DFT results

Formula, Symmetry, Case, Method, Remark, Result, experimental value
beryllium cadmium oxide (BeCdO2), Pmc2_1, -, r2SCAN, -, energy relative to the Pmn21 structure -20.29 meV/atom, -
FePd7 intermetallic, Fm-3m, -, PBEsol+SOC, -, net magnetic moment 0.66 μB/atom, -
α-zinc pyrovanadate, -, -, PBEsol, -, volume 13.2 Å³/atom, Zn2V2O7 (C2/m): volume = 12.71 Å³/atom (diffraction)
Ag4SnBi, P4/mmm, -, r2SCAN, -, formation energy 0.12 eV/atom, -
Y2CrN, C2/m, -, r2SCAN, -, net magnetic moment 0.77 μB/atom, -
Ir10CoNi intermetallic, I4/mmm, -, HSE06, doubtful, volume 13.7 Å³/atom, -
HfPt2, Fmmm, -, r2SCAN, -, density of states within about 0.4 eV of the Fermi level 0.549 states/eV per atom, -
sodium indium chloride (NaIn2Cl3), Immm, -, PBEsol, -, lowest optical phonon at the zone centre (negative if imaginary) -44.27 cm⁻¹; mean electronic relative permittivity 5.038; long-wavelength refractive index (mean over directions) 2.244, -
YHBrI, P63mc, -1% uniaxial strain along [0001], PET-OMAD-S+D3(BJ) (machine-learned potential), -, lowest optical phonon at the zone centre (negative if imaginary) 19.76 cm⁻¹, -
hafnium vanadium platinum sulfide (HfVPtS6), P3m1, lattice fixed to that of HfNbPtS6, r2SCAN+rVV10, -, calculated band gap 0.00 eV, -
beryllium zinc cadmium selenide (BeZn2CdSe4), P-42m, lattice fixed to that of BeZn2CdS4, MGGAC, -, calculated smallest direct gap 3.183 eV, -
CoNiRu4 intermetallic, P4/mmm, -, PBEsol+DMFT, -, largest lasting moment of a d shell in the paramagnet 0.407 μB; largest instantaneous moment of a d shell 1.586 μB; mass enhancement of the quasiparticles 1.436, -
HfSn2GeO8, Cmm2, -, PBEsol, -, mean electron effective mass 0.27 m_e, -
SSe3Sn4, Cm, -, HSE06, -, calculated band gap 0.62 eV, "SSe3Sn4 (alloy, Pnma): band gap = 0.94 eV (300 K)"
rhodium lithium silicide (Rh2LiSi2), P4/mbm, lattice fixed to that of Rh2PdSi2, LDA, -, density of states within about 0.2 eV of the Fermi level 0.232 states/eV per atom, -
MnAu5 intermetallic, Cmmm, lattice fixed to that of MnPd5, vdW-DF-C09, -, density of states within about 0.2 eV of the Fermi level 0.385 states/eV per atom; spin polarisation near the Fermi level -25.42 %; largest spin moment on one atom 3.780 μB, -
Hg4SSe3, Cm, -, Stillinger-Weber (force field), -, lowest optical phonon at the zone centre (negative if imaginary) 47.09 cm⁻¹, -
cesium magnesium tin chloride (Cs2MgSnCl6), Fm-3m, -, DD-RSH-CAM, -, calculated smallest direct gap 5.422 eV, -
wurtzite beryllium selenide, -, -, PBEsol on HSE06 bands + SOC, -, "hole mobility at 300 K (mean over directions) 315.5 cm²/(V s); hole mobility at 300 K (along c) 166.5 cm²/(V s); hole mobility at 300 K (in the strained plane, on average) 278.2 cm²/(V s)", -
Zr4Ti2AgIn intermetallic, Pm, -, r2SCAN, -, density 6.966 g/cm³; mean distance to the nearest neighbour 2.767 Å; lattice constant a 5.442 Å; lattice constant b 5.485 Å; lattice constant c 5.457 Å; β of the conventional cell 90.29 °, -
YZnIn2 intermetallic, P4/mmm, -, PET-OMat-S (machine-learned potential), -, bulk modulus 54 GPa, -
Cs2KLa3TeSe5, Cm, -, HISS+SOC, doubtful: it includes the strain energy of another functional's geometry, energy of mixing from Cs2KLa3Te6 and Cs2KLa3Se6 in the C2/m structure 5.602 meV/atom, -
B2KLiO4, I-4, -, SOGGA, doubtful: the cell and its end members may not have kept one structure, energy of mixing from KBO2 and LiBO2 in the I-42d structure 154.3 meV/atom, -
tantalum tungsten nitride (TaWN2), P-6, -, LDA, -, density of states within about 0.4 eV of the Fermi level 0.448 states/eV per atom, -
Al3In3NP5, P3m1, at a pressure of 3 GPa, PBEsol, -, lowest optical phonon at the zone centre (negative if imaginary) 35.37 cm⁻¹, -
F8OW2, C2/m, (001) in-plane biaxial strain of +2.4%, r2SCAN+rVV10, doubtful: two programs disagree under rVV10, lattice constant a 6.020 Å, -
magnesium cadmium lead phosphide (MgCdPb2P4), I-4, -, PET-MAD-S 1.6 (machine-learned potential), -, elastic constant C44 31.94 GPa; Poisson's ratio (Hill average) 0.322; longitudinal speed of sound in a polycrystal 4.064 km/s; transverse speed of sound in a polycrystal 2.084 km/s; elastic Debye temperature 232.2 K, -
TaRuRhNi, Pmmm, -, SCAN, -, density of states within about 0.2 eV of the Fermi level 0.687 states/eV per atom; mean Fermi velocity 3.843 10⁵ m/s, -
GaSbSi, P-3m1, -, r2SCAN, -, density 4.719 g/cm³; mean distance to the nearest neighbour 2.507 Å; lattice constant a 4.160 Å; lattice constant c 10.31 Å; mean distance from the Si site to its 4 nearest neighbours 2.517 Å, -
AlGa5N4Sb2, P3m1, -, PET-MAD-S 1.6 (machine-learned potential), -, volume 16.4 Å³/atom, -
CaHfO6PbZr, Cm, -, HSE06, -, volume 13.5 Å³/atom, -
Zn3LaAl8 intermetallic, P3m1, -, MACE-MPA-0 (machine-learned potential), -, lowest optical phonon at the zone centre (negative if imaginary) -50.70 cm⁻¹, -